* monoclinic H2CdO2, (001)-plane biaxial strain: +2%: DFT-r2SCAN (remark: without LO-TO splitting) highest Γ-point phonon frequency 3768 cm⁻¹; vs experiment: unstrained H2CdO2 (P-3m1): highest zone-centre phonon = 3607 cm⁻¹ (powder, infrared absorption)
* SnS (I41md): DFT-PBEsol density ρ 5.252 g cm⁻³, average nearest-neighbor distance 2.860 Å, lattice parameter along the a axis 3.709 Å, cell parameter along the c axis 13.86 Å, average Sn-site bond length (6 nearest neighbors) 2.898 Å; vs experiment: SnS (orthorhombic, Pnma): density = 5.08 g/cm³
* PtLaGe2Si (I4mm), in the unit cell of LaNiGe2Si: DFT-PBEsol c-axis resistivity–mean free path product 37.84 10⁻¹⁶ Ω m²
* VAg3Te4 (P-43m), (110)-plane biaxial strain: -1%: DFT-PBEsol (remark: without LO-TO splitting) highest Γ-point phonon frequency 257 cm⁻¹
* BiSc2SbO8 (Immm): DFT-HSE06 electron effective mass m* 0.33 m0
* Lu2InBiO6 (R3): DSH calculated lowest direct band-gap energy E_dir 4.375 eV
* MoP2 (Cmc21): DFT (LDA) volume per atom 14 Å^3/atom
* ZrTi3B4 (Pmm2): GAM electronic DOS in a window of about ±0.2 eV centered on the Fermi energy 0.679 states/eV per atom